Formula & Symmetry & System & Functional & Remark & Top optical phonon [cm-1] & lab value \\
\hline
orthorhombic InS₃Sb & Cmc2₁, No. 36 & cell parameters taken from InSbSe₃ & rVV10 & without LO-TO splitting & 260 & - \\
tetragonal AgCo₇ & P4/mmm, No. 123 & - & SevenNet-l3i5 (machine-learned potential) & without LO-TO splitting & 286 & - \\
tetragonal GaGePt₂Sr₂ & P4mm, No. 99 & - & DFT (PBEsol) & without LO-TO splitting & 182 & - \\
cubic CaPd₇ & Fm3̄m, No. 225 & - & HSE06 hybrid DFT & without LO-TO splitting & 252 & - \\
tetragonal Ge₆SiSn & I4̄, No. 82 & +3% (001) biaxial strain & GFN1-xTB (tight binding) & without LO-TO splitting & 287 & - \\
TaPd2Ni & P4/mmm & -2.4% biaxial strain in the (001) plane & HSE06 hybrid DFT & without LO-TO splitting & 251 & - \\
cubic CoRu₇ & Fm3̄m, No. 225 & - & DFT (PBEsol) & without LO-TO splitting & 220 & - \\
orthorhombic Cu₂NiSc₃ & Cmmm, No. 65 & - & HSE06 hybrid DFT & without LO-TO splitting & 243 & - \\
rhombohedral B₂O₆PtSr & R3̄, No. 148 & +3% (112̄0) biaxial strain & r2SCAN meta-GGA & without LO-TO splitting & 1267 & - \\
orthorhombic bromosilane & Cmc2₁, No. 36 & - & DFT-LDA & without LO-TO splitting & 2202 & - \\
CdZn7S6Se2 & P3m1 & - & PET-OMAD-S (machine-learned potential) & without LO-TO splitting & 342 & - \\
Cs2Li4Br5Cl & I-42m & at 1.5 GPa & PET-OMat-S+D3(BJ) (machine-learned potential) & without LO-TO splitting & 427 & - \\
hexagonal HfInPd & P6₃/mmc, No. 194 & - & DFT (PBEsol) & without LO-TO splitting & 195 & - \\
tetragonal CuNb₃Ru₄ & I4/mmm, No. 139 & -1.2% (001) biaxial strain & DFT (PBEsol) & without LO-TO splitting & 270 & - \\
Sr3NF3 & P21/m & on the lattice of Ba3NF3 & HSE06 hybrid DFT & without LO-TO splitting & 416 & - \\
zinc-blende aluminum nitride & - & [111] axis strained uniaxially by -1.5% & r2SCAN meta-GGA & without LO-TO splitting & 687 & AlN (F-43m): highest zone-centre phonon = 646 cm⁻¹ (film, infrared spectroscopic ellipsometry) \\
infinite-layer CaCuO₂ & - & - & HSE06 hybrid DFT & without LO-TO splitting & 596 & CaCuO2 (infinite-layer, P4/mmm): highest zone-centre phonon = 573 cm⁻¹ (film, 300 K, infrared reflectivity) \\
MgCdZn2O4 & P3m1 & - & PET-OMat-S+D3(BJ) (machine-learned potential) & without LO-TO splitting & 588 & - \\
tetragonal As₂Ni₂Sr & I4/mmm, No. 139 & -1.5% (100) biaxial strain & DFT (PBEsol) & without LO-TO splitting & 251 & - \\
V2IrC & R-3m & - & PET-OMat-S (machine-learned potential) & without LO-TO splitting & 720 & - \\
orthorhombic SiWZr & Pnma, No. 62 & - & PET-OMat-S (machine-learned potential) & without LO-TO splitting & 383 & - \\
fluorite-type nickel disilicide & - & [110] axis strained uniaxially by +1% & GFN1-xTB (tight binding) & without LO-TO splitting & 209 & - \\
tetragonal AgF₄Y & P4/mmm, No. 123 & - & DFT (PBEsol) & without LO-TO splitting & 414 & - \\
2H-tin disulfide & - & (101̄0) in-plane biaxial strain of +1.6%, no out-of-plane cell relaxation & CHGNet 0.3.0+D3(BJ) (machine-learned potential) & without LO-TO splitting & 243 & unstrained SnS2 (P-3m1): highest zone-centre phonon = 339 cm⁻¹ (single crystal, room-temperature far-infrared reflectivity) \\